Q: What does r2SCAN give for Cu3SSe3Ta in R3m (remark: doubtful: it includes the strain energy of another functional's geometry)?
A: The formation energy is -0.6 eV per atom.

Q: What does PBE give for ordered Ge0.5Si0.5O2 in C2221 (remark: doubtful: it includes the strain energy of another functional's geometry)?
A: The formation energy is -2.2 eV per atom.

Task: estimate the LAK result for layered lithium cobalt oxide in R-3m (remark: doubtful: it includes the strain energy of another functional's geometry).
Answer: formation energy -1.8 eV per atom
Experiment gives LiCoO2 (R-3m) a formation enthalpy of -678.1 kJ/mol, or -1.757 eV/atom (powder, 298 K, high-temperature oxide melt drop solution calorimetry).

Task: estimate the PBE result for intermetallic RuNi in C2/m (remark: doubtful: it includes the strain energy of another functional's geometry).
Answer: formation energy 0.1 eV per atom

Task: estimate the LDA result for the indium aluminum gallium oxide In2AlGaO6 in Cm.
Answer: formation energy -2.2 eV per atom

Task: estimate the PBE result for AgBiI4 in Imma.
Answer: formation energy -0.5 eV per atom

Q: What does PET-MAD-S 1.6 (machine-learned potential) give for ordered Si1.5Ge0.5C in I-4m2?
A: The formation energy is 0.1 eV per atom.

Q: What does PBEsol give for chalcopyrite silver aluminum selenide?
A: The formation energy is -0.6 eV per atom.